Calculated properties

chalcopyrite AgFeSe2 (space group I-42d) was studied in RPBE (remark: in its own antiferromagnetic order), where its net moment equals 0.0 μB per atom.

A15 Cr3Ga was studied in r2SCAN0 (remark: in its own antiferromagnetic order), where its net moment equals 0.0 μB per atom.

Sc3CrO6 (space group R-3) was studied in vdW-DF3-opt2, where its net moment equals 0.3 μB per atom.

O'3-NaNiO2 (space group C2/m) was studied in vdW-DF2, where its net moment equals 0.2 μB per atom.

Within RPBE, ferberite (iron(II) tungstate) (remark: in its own antiferromagnetic order) is found to have a net moment of 0.0 μB per atom.

Within HSE06+D3, Sc5Sn3 (space group P63/mcm) is found to have a net moment of 0.0 μB per atom.

Heusler Ni2MnIn was studied in BEEF-vdW, where its net moment equals 1.1 μB per atom. Experimentally, Ni2MnIn (Fm-3m) has a saturation moment per atom of 1.1 μB (powder, ground-state spontaneous magnetisation).

Within optB86b-vdW, V6O13 (space group C2/m) (remark: in its own antiferromagnetic order) is found to have a net moment of 0.0 μB per atom.

CeIr2 (space group Fd-3m) was studied in r2SCAN+rVV10, where its net moment equals 0.1 μB per atom.

Cr3B4 (space group Immm) was studied in vdW-DF2, where its net moment equals 0.0 μB per atom.

Within r2SCAN+rVV10, Cd2Re2O7 (space group Fd-3m) (remark: in its own antiferromagnetic order) is found to have a net moment of 0.0 μB per atom.

cubic uranium mononitride was studied in r2SCAN+D3 (remark: in its own antiferromagnetic order), where its net moment equals 0.0 μB per atom.

1T-vanadium diselenide (space group P-3m1) was studied in rev-vdW-DF2, where its net moment equals 0.2 μB per atom.

Within BEEF-vdW, Nb3Br8 (space group R-3m) (remark: in its own antiferromagnetic order) is found to have a net moment of 0.0 μB per atom.

lacunar spinel GaV4Se8 (space group F-43m) was studied in DFT-LDA, where its net moment equals 0.0 μB per atom. Experimentally, GaV4Se8 (rhombohedral distorted lacunar spinel, R3m) has a saturation moment per atom of 0.06538 μB (1.8 K, SQUID magnetometry).

Within rev-vdW-DF2, chromium(III) sulphate (space group R-3) (remark: in its own antiferromagnetic order) is found to have a net moment of 0.0 μB per atom.

CeNiC2 (space group Amm2) was studied in r2SCANh, where its net moment equals 0.3 μB per atom.

Within r2SCAN+rVV10, wolframite-type MnMoO4 (space group P2/c) (remark: in its own antiferromagnetic order) is found to have a net moment of 0.0 μB per atom.

Within HSE06 hybrid DFT, C15 ZrCr2 (space group Fd-3m) (remark: in its own antiferromagnetic order) is found to have a net moment of 0.0 μB per atom.

manganese dibromide (space group P-3m1) was studied in r2SCAN+D4 (remark: in its own antiferromagnetic order), where its net moment equals 0.0 μB per atom.

C14 ScFe2 (space group P63/mmc) was studied in rVV10, where its net moment equals 0.8 μB per atom. As measured, it has a net moment of 0.967 μB/atom (at 4.2 K, by magnetometry).

spinel mercury chromium sulfide was studied in optB88-vdW, where its net moment equals 0.9 μB per atom. Experiment gives it a saturation moment per atom of 0.764 μB (spinel).

Ti2Ga (space group P63/mmc) was studied in MS2, where its net moment equals 0.0 μB per atom.

Within BLYP, C15 cerium dialuminide is found to have a net moment of 0.3 μB per atom.